First-principles data

Bi6Se2Te7 [C2/m] by r²SCAN+D3(BJ) => mean atomic volume 34 Å³/atom
zinc-blende GaBi by RPBE => D(E) averaged from about 0.2 eV below to about 0.2 eV above EF 0.118 states/eV per atom
Zn2FeO3F [R-3c] by PBE+U => a-axis lattice constant 5.614 Å, lattice parameter c 29.90 Å
TaGa3 [I4/mmm], P = 9 GPa by DFT-PBE (remark: doubtful) => polarization-averaged intraband plasma energy 2.512 eV, basal-plane Drude plasma energy ħω_p 2.506 eV, c-axis Drude plasma frequency 2.524 eV, direction-averaged ρλ 40.54 10⁻¹⁶ Ω m², basal-plane ρλ 45.27 10⁻¹⁶ Ω m²
breithauptite (NiSb) [P63/mmc], +2% uniaxial strain along [0001], other dimensions held by LAK => calculated band-gap energy 0.0 eV
NbW3Se8 [Pmm2] by GFN1-xTB (tight binding) (remark: without LO-TO splitting) => highest Γ-point phonon frequency 303 cm⁻¹
Sr4As2O [I4/mmm], +1.5% uniaxial strain along [110] by DFT-PBEsol (remark: doubtful) => ε∞ (isotropic average) 8.633
NiAs-type CrSb by DFT (LDA) => mean atomic volume 18 Å³/atom [experiment: volume 19.88 Å³/atom (diffraction)]
Y2AlBN4 [Cm] by PET-OMAD-S (machine-learned potential) => mean atomic volume 13 Å³/atom
PbSi5N8 [R-3m] by DFT-PBEsol (remark: doubtful) => hole conductivity effective mass (directional harmonic mean) 0.986 m0
Pt2Re2Se7Te [Pm] by r²SCAN+rVV10 (remark: doubtful: it includes the strain energy of another functional's geometry) => formation energy from the elements 0.0 eV per atom
Cu2AgIn [F-43m], cell parameters taken from Li2AgIn by DFT-PBEsol => softest optical mode frequency at q = 0 (negative if unstable) 68.56 cm⁻¹